With DFT (PBEsol), we obtain for villiaumite (sodium fluoride) (under an applied pressure of 2 GPa) a volume per atom of 12 Å^3/atom. When NaF (Fm-3m) at ambient pressure is measured, the volume is 12.44 Å³/atom (303 K, diffraction).